Calculated properties

compound  space group  system  theory  remark  volume per atom [Å^3/atom]  observed
trigonal HgMg$_2$STe$_2$  P3m1  -  DFT-PBEsol  doubtful  30  -
tetragonal GaCuS$_2$  P4/mmm  -  DFT-PBEsol  -  15  GaCuS2 (I-42d): volume = 18.75 Å³/atom (diffraction)
orthorhombic Zr$_2$Ag  Cmmm  -  MACE-MPA-0 (machine-learned potential)  -  21  Zr2Ag (I4/mmm): volume = 21.08 Å³/atom (diffraction)
Mg3Cd3Zn2O8  Pmm2  -1.5% biaxial strain in the (001) plane  DFT-PBE  -  11  -
orthorhombic V$_4$PrP$_{12}$  Immm  -  DFT-PBE  -  17  -
half-Heusler BiCoZr  -  -1.5% uniaxial strain along [001]  DFT-PBE  -  20  -
rhombohedral Mo$_2$Hf$_2$N$_3$  R3m  -  PET-OMat-S (machine-learned potential)  -  12  -
purple plague (Al$_2$Au)  -  -  MACE-MPA-0 (machine-learned potential)  -  19  volume = 18.00 Å³/atom (diffraction)
hexagonal ordered Zr$_{0.5}$Ti$_{0.5}$N  P$\bar{6}$m2  -  DFT (LDA)  -  10  -
A15 PtNb$_3$  -  -3% biaxial strain in the (111) plane  PET-OMAD-S (machine-learned potential)  -  16  unstrained PtNb3 (Pm-3n): volume = 17.16 Å³/atom (diffraction)
trigonal CoRh  P3m1  P3m1 order with 38% unlike pairs  DFT-PBEsol  -  12  -
HgCd2Zn2S5  R3m  +3% biaxial strain in the (0001) plane  DFT-PBEsol  -  24  -
hexagonal GaInY$_2$S$_6$  P$\bar{6}$m2  -  DFT (LDA)  -  23  -
monoclinic ordered Sn$_{0.4}$Si$_{0.6}$  Cm  +1% biaxial strain in the (001) plane  SevenNet-0 (machine-learned potential)  -  26  -
KNi2PBr  I4mm  at 4 GPa  DFT-PBE  -  19  -
orthorhombic W$_2$Ta  Fmmm  -1.2% uniaxial strain along [001]  EAM (force field)  -  16  -